First-principles data

We ran DFT-r2SCAN on Nd₃BaN (Pm-3m, cubic) and found that its net magnetic moment is 2.46 μB/atom. When BaSrCa₂P₂O (I4mm, tetragonal) is calculated with MS2, the hole mass (harmonic mean over directions) is 0.364 m_e. When chalcopyrite CuInS₂ (under biaxial strain of -3% in the (001) plane) is calculated with DFT-r2SCAN, the lattice constant a is 5.356 Å, the lattice constant c is 11.57 Å, the density is 4.854 g/cm³, the mean distance to the nearest neighbour is 2.341 Å, the shortest distance from In to its first shell of neighbours is 2.477 Å and the longest distance from In to its first shell of neighbours is 2.477 Å. Measurements on unstrained CuInS2 (chalcopyrite, I-42d) find a = 5.528, c = 11.08 Å (298 K). Measurements on unstrained CuInS2 (roquesite, I-42d) find a density of 4.78 g/cm³ (calculated from cell, X-ray cell). When Cd₆HgSe₃Te₄ (R3m, rhombohedral) is calculated with DFT-PBEsol, the bulk modulus is 45 GPa. We ran DFT-HSE06 on fct FePt and found that its calculated band gap is 0.00 eV. When Zn₂SbBr (P-4m2, tetragonal) is calculated with TASK, the mean electron effective mass is 0.25 m_e. We ran vdW-DF3-opt2 on Pb₄SnS₅ (C2/m, monoclinic) (remark: doubtful: it includes the strain energy of another functional's geometry) and found that its formation energy is -0.65 eV/atom. When AlB₃Sb₂As₂ (Cm, monoclinic) is calculated with DFT-PBEsol, the energy of mixing from AlB3As4 and AlB3Sb4 in the Cm structure is 77.57 meV/atom. When BaZrN₂ (I-42d, tetragonal) is calculated with DFT-PBEsol, the volume is 18.9 Å³/atom. We ran WC on Si3P4 (Fd-3m) (remark: doubtful) and found that its density of states within about 0.4 eV of the Fermi level is 0.383 states/eV per atom. We ran r²SCAN+D3(BJ)-ATM on Sc₂C (P-3m1, trigonal) (under biaxial strain of +1% in the (0001) plane) and found that its density of states within about 0.2 eV of the Fermi level is 0.793 states/eV per atom, its mean Fermi velocity is 2.168 10⁵ m/s, its energy relative to the unstrained cell is 2.798 meV/atom and its mean in-plane stress, positive in tension is 2.497 GPa. When BaCu2O2 (I41/amd) is calculated with DFT-r2SCAN, the volume is 16.5 Å³/atom. When it is measured, the volume is 16.48 Å³/atom (diffraction).